First-principles data

According to HSEsol, cubic Laves phase GdPt<sub>2</sub> has a spin magnetic moment of Gd of 7.08 μB.
According to PBE0, M'-yttrium tantalate (P2/c) (based on the r2SCAN crystal structure) has a calculated smallest direct gap of 6.89 eV. Experimentally, YTaO4 (C2/c) has an optical gap of 5.0 eV (single crystal, absorption edge from Tauc plots of polarized transmittance).
At the PBEsol level, scheelite-type europium(II) tungstate shows a calculated smallest direct gap of 0.15 eV.
According to QSGW with the vertex, B3 beryllium selenide (based on the r2SCAN crystal structure) has a calculated smallest direct gap of 6.08 eV. In experiments on it, the smallest direct gap is 5.5 eV (zincblende, direct gap at zone centre).
According to PBE0, AlVTe2O8 (P21/c) has a calculated smallest direct gap of 5.06 eV. When it is measured, the band gap is 2.9 eV (UV-vis diffuse reflectance).
According to revPBE, CoCO<sub>3</sub> (cobalt carbonate) (R-3c) has a spin magnetic moment of Co of 2.52 μB.
According to HSE06, corrected for spin-orbit coupling, B2 thallium chloride has a calculated smallest direct gap of 2.77 eV. Measurements on it find a smallest direct gap of 3.41 eV (CsCl structure, 4.2 K, X6+ to X6-).
According to r²SCAN+U, with HSE06's ε∞, T′-neodymium cuprate (I4/mmm) has an ε<sub>s</sub> of 16.4. In experiments on it, the static permittivity is 19.3 (single crystal, in the basal plane, 300 K, infrared reflectance).
At the revPBE+D3 level, Na<sub>2</sub>Ti<sub>3</sub>O<sub>7</sub> (sodium trititanate) (P2<sub>1</sub>/m) shows a unit-cell parameter a of 8.529 Å, a b lattice parameter of 3.798 Å, a length of lattice vector c of 9.118 Å and a beta of 101.80 °.
According to HSEsol, the barium manganese phosphide BaMn<sub>2</sub>P<sub>2</sub> (I4/mmm) has a spin magnetic moment of Mn of 4.01 μB. Experiment gives BaMn2P2 (I4/mmm) an ordered moment of 4.2 μB (ThCr2Si2-type tetragonal, powder, for Mn, neutron diffraction).
According to optB86b-vdW, hcp ruthenium (P6<sub>3</sub>/mmc) has an atomic volume of 13.6 Å³ per atom. In experiments on it, the volume is 13.57 Å³/atom (diffraction).
According to HLE17, calciotantite (CaTa<sub>4</sub>O<sub>11</sub>) (based on the r2SCAN crystal structure) has a calculated band gap of 3.72 eV. As measured, it has a band gap of 4.5 eV (optical transmission).